Simulation summary

Ti2ZrMoC4 (Pmmm) / DFT-LDA / density of states within about 0.2 eV of the Fermi level: 0.393 states/eV per atom
ScAlWO<sub>6</sub> (#163) / r2SCAN+D3(BJ) / energy of formation: -3.03 eV/atom
YScAu<sub>2</sub>Ge<sub>2</sub> (#156), -0.8% biaxial strain parallel to (0001) / PET-OMat-S (machine-learned potential) (remark: without LO-TO splitting) / top optical phonon: 222 cm-1
Hf2TiCoV4Ge4 (Amm2), at 10 GPa / DFT (r2SCAN) / volume: 14.6 Å³/atom
NiAuIn<sub>2</sub> (#160) / PBEsol+DMFT / largest lasting moment of a d shell in the paramagnet: 0.144 μB / largest instantaneous moment of a d shell: 0.966 μB / mass enhancement of the quasiparticles: 1.336
Hf<sub>2</sub>ZnN (#12) / DFT (PBEsol) / volume: 15.1 Å³/atom
SrCuGa<sub>3</sub> (#107) / DFT (PBEsol) / phonon-limited resistivity at 300 K: 12.4 μΩ cm
NaAlI<sub>4</sub> (sodium aluminum iodide) (#82) / N12 / volume: 56.5 Å³/atom; vs observed: NaAlI4 (Pnma): volume 41.29 Å³/atom (diffraction)
CsK2BiF6 (R3), at 1.5 GPa / DFT (r2SCAN) / computed band gap: 5.30 eV
PbSnSSe (#10), uniaxial strain ε = -1% along [100] / GAM / volume: 29.6 Å³/atom
D022 NbPd<sub>3</sub> (#139), -1.5% biaxial strain parallel to (110) / DFT (PBEsol) (remark: without LO-TO splitting) / top optical phonon: 232 cm-1
MnAu<sub>4</sub> (#12) / PBEsol+SOC (remark: not the ground state) / density of states within about 0.4 eV of the Fermi level: 0.398 states/eV per atom / largest spin moment on one atom: 3.908 μB / largest orbital moment on one atom, in size: 0.016 μB; vs observed: MnAu4 (I4/m): ordered moment 4.15 μB (for Mn)
LiZrPtGa (#216), +3% biaxial strain parallel to (001) / SCAN+rVV10 / computed band gap: 1.53 eV
ordered In<sub>0.25</sub>Ga<sub>0.75</sub>Te<sub>0.5</sub>S<sub>0.5</sub> (#156) / r2SCAN+D3(BJ) (remark: without LO-TO splitting) / top optical phonon: 303 cm-1
B2 CuPd / rev-vdW-DF2 / computed band gap: 0.00 eV; vs observed: band gap 0 eV (metallic, no gap)
ZrRhAs (#216) / DFT (PBEsol) / mean electron mass: 0.31 m_e